Computed values

Crystal  Space group  System  expt.  Theory  Remark  Result
Li<sub>2</sub>NbSe<sub>2</sub>  P-4m2, no. 115  -  -  PBEsol  -  density of states within about 0.2 eV of the Fermi level 0.734 states/eV per atom
stannic oxide  P4<sub>2</sub>/mnm, no. 136  in the PbO<sub>2</sub> lattice  unstrained SnO2 (cassiterite, P42/mnm): bulk modulus = 218 GPa (isothermal)  PBE  -  bulk modulus 59 GPa
F<sub>2</sub>Ge<sub>2</sub>O  C2/m, no. 12  (001) in-plane biaxial strain of -1%  -  r2SCAN+rVV10  -  energy relative to the unstrained cell 0.760 meV/atom; mean in-plane stress, positive in tension -0.356 GPa
Sr2AlTaO6  P4/mmm  -0.75% biaxial strain in the (110) plane  -  PBEsol  doubtful  hole mass (harmonic mean over directions) 1.224 m_e
fcc iron  Fm-3m, no. 225  -  Young's modulus = 120 GPa (austenite (fcc), 1185 K, dynamic technique), C11 = 154 GPa (γ (fcc), single crystal, 1428 K, adiabatic, approximate); Fe (Im-3m): shear modulus = 81.6 GPa (293 K, soft)  PBE  not the ground state  density of states within about 0.2 eV of the Fermi level 1.480 states/eV per atom; mean Fermi velocity 3.774 10⁵ m/s; spin polarisation near the Fermi level 14.83 %; shear modulus (Hill average) 138.6 GPa; Young's modulus (Hill average) 341.1 GPa; elastic constant C11 334.9 GPa
zinc-blende mercuric selenide  -  (001) in-plane biaxial strain of +0.75%  unstrained HgSe (F-43m): highest zone-centre phonon = 133 cm⁻¹ (90 K, Raman scattering)  PET-OMAD-S (machine-learned potential)  without LO-TO splitting  highest zone-center phonon frequency 125 cm-1
Hf<sub>2</sub>NSe  Pmm2, no. 25  in the Hf<sub>2</sub>NS lattice  -  PBE  -  density of states within about 0.2 eV of the Fermi level 0.467 states/eV per atom; mean Fermi velocity 3.889 10⁵ m/s
potassium thioantimonate  I-43m, no. 217  -  -  PBEsol  -  formation energy -0.89 eV/atom
Cu2Se  Pn-3m  -  -  PBE  doubtful  bulk modulus 50 GPa
Cl<sub>6</sub>Cs<sub>2</sub>PbSn  P4/mmm, no. 123  -  -  PET-MAD-S 1.6 (machine-learned potential)  -  lowest optical phonon at the zone centre (negative if imaginary) -69.60 cm⁻¹
AlGa<sub>4</sub>InN<sub>6</sub>  P3m1, no. 156  -  -  PBE0@PBE  -  calculated smallest direct gap 2.755 eV
CrHf<sub>4</sub>N<sub>6</sub>Nb  P-3m1, no. 164  uniaxially strained by -1.2% along [0001]  -  PBEsol  -  volume 10.6 Å³/atom